At the r2SCAN level, Ga<sub>6</sub>ON<sub>5</sub> (space group P3m1, trigonal) shows a volume of 11.7 Å³/atom.

At the r2SCAN level, BeSiS3 (space group P42/mnm) shows a crystallographic density D<sub>x</sub> of 2.34 g/cc, a decomposition energy (negative if stable) of 34 meV/atom and a cohesive energy of 4.38 eV/atom.

At the r2SCAN level, Ti4ON3 (space group Pm-3m) shows a r2SCAN square-wire resistivity ρ (w = 8 nm, T = 300 K, any SOC correction included) of 32.2 μΩ·cm, a r2SCAN Drude scattering time τ of electrons at room temperature, including any SOC correction of 3.1 fs, a Ziman resistivity ρ<sub>e</sub>-ph at T = 77 K (r²SCAN plus SOC correction, if any) of 3.14 μΩ·cm, a plasma energy ħω_p calculated with r2SCAN, including any SOC shift of 7.65 eV, a relative increase in electron-phonon resistivity with temperature at room temperature in r²SCAN (spin-orbit correction included, if any) of 0.395 % per K and a resistivity along the most resistive direction divided by that along the least resistive (r²SCAN, any spin-orbit correction included) of 1.00.

At the AMSET (r2SCAN's bands fitted to HSE06's, with spin-orbit coupling) level, 6H-GaP (temperature: 300, bands: hse06, carriers: holes, doping: 19) shows a thermoelectric power from AMSET for 10¹⁹ holes/cm³ at room temperature of 286 μV K⁻¹, a (S²σ)_max for hole doping (AMSET, T = 300 K) of 20.0 μW/(cm K²), a (S²σ)_max for hole doping along the highest-PF axis (AMSET, T = 300 K) of 22.5 μW/(cm K²), a ratio of the maximum p-type power factor along the best axis to the worst-axis power factor at the same carrier concentration (AMSET, 300 K) of 1.5 and a ZT_max (p-type, T = 300 K, κ<sub>ph</sub> assumed) of 0.45.

At the r2SCAN with the gap of HSE06, with independent particles level, In<sub>2</sub>BeS<sub>4</sub> (space group Pnma, orthorhombic) shows a maximum principal long-wavelength index of refraction of 2.57 and a WDD single-effective-oscillator energy E<sub>o</sub> of 5.6 eV.

At the r2SCAN level, the (10-17) surface of Sc2PtB3C3Bi (space group R3) shows a surface energy per unit area of 1.41 J m⁻².

According to r2SCAN, Hf2Re4Si5 (space group Ibam) has a crystallographic density D<sub>x</sub> of 12.91 g/cc, a cohesive energy of 6.52 eV/atom and an electronic DOS g(E<sub>F</sub>) of 0.514 per eV per atom.

At the DD-RSH-CAM with spin-orbit coupling level, ThSrP<sub>2</sub> (space group R-3m, rhombohedral) shows a computed difference between the lowest direct and fundamental band gaps (E<sub>dir</sub> − E<sub>g</sub>) in DD-RSH-CAM of 0.29 eV.

At the a Pourbaix diagram (r2SCAN, with tabulated energies of ions and oxides) level, Ca3Sc4O8 (space group R-3m) (pH: 7) shows a Pourbaix decomposition energy at pH 7 and 0 V of 0.62 eV/atom, a fraction of non-O, non-H atoms dissolved or released as gas at pH 7 and 0 V of 43 % and a volume ratio of oxygen-containing solid products to the parent phase at pH 7 and 0 V of 0.6.

According to r2SCAN, Ba(IO3)2 (space group C2) has a high-frequency dielectric constant ε<sub>∞</sub> (r2SCAN) of 3.17.

At the r2SCAN level, a Ta<sub>2</sub>HfSb(2 1 1) slab (space group P4<sub>2</sub>/mmc, tetragonal) shows a surface energy per unit area of 1.67 J m⁻².

At the PBEsol level, Ag<sub>9</sub>Ba (space group C2/m, monoclinic) shows a net magnetization of 0.00 μB per atom.

According to r2SCAN, Y2GaSiI2 (space group P3m1) has a crystallographic density D<sub>x</sub> of 5.07 g/cc, a decomposition energy (negative if stable) of 9 meV/atom, a cohesive energy of 4.22 eV/atom and an electronic DOS g(E<sub>F</sub>) of 0.20 per eV per atom.

According to r2SCAN, AgO (space group P4<sub>2</sub>/m, tetragonal) has a B<sub>0</sub> of 116 GPa.

According to r2SCAN+rVV10, for the best-conducting or the mean polarisation, NdSr<sub>2</sub>O<sub>3</sub> (space group Immm, orthorhombic) has an interband onset energy (interband ε₂ = 1, best-conducting or average polarisation) of 4.81 eV and a lowest plasmon energy ħω_p (highest-conductivity or averaged polarization) of 2.41 eV.

According to r2SCAN, Sc2BeSi3 (space group P6/mmm) has a volume of 15.7 Å³/atom.